DFT results

| Formula | Space group | Functional | Volume [Å³ per atom] | experiment |
|---|---|---|---|---|
| Ca4SiSBr2 | Cccm | r²SCAN+rVV10 | 26.6 | - |
| CsInSn2Te6 | P1 | HSEsol | 38.9 | - |
| Cl6CrCsTi | Imma, no. 74 | DFT (PBE) | 29.3 | - |
| Mg3O8 | R-3m, no. 166 | r²SCAN+rVV10 | 10.7 | - |
| BiBrPbTe2 | P63mc, no. 186 | r²SCAN+rVV10 | 35.2 | - |
| Cd2GaLiS4 | I-4, no. 82 | r²SCANh | 22.4 | - |
| As4CeMg4 | C2/m, no. 12 | DFT (PBE) | 25.1 | - |
| Br6CuInRb2 | I4/m, no. 87 | HSEsol | 29.5 | - |
| MnRhSb | F-43m | DFT (PBE) | 18.9 | volume = 19.34 Å³/atom (diffraction) |
| Br3Cl3P2 | P1, no. 1 | r²SCAN+D4 | 31.0 | - |
| AgP2RhS6 | P-31c, no. 163 | r²SCAN+rVV10 | 20.1 | - |
| BiF5 | I4/m | r²SCAN+rVV10 | 14.1 | volume = 15.26 Å³/atom (diffraction) |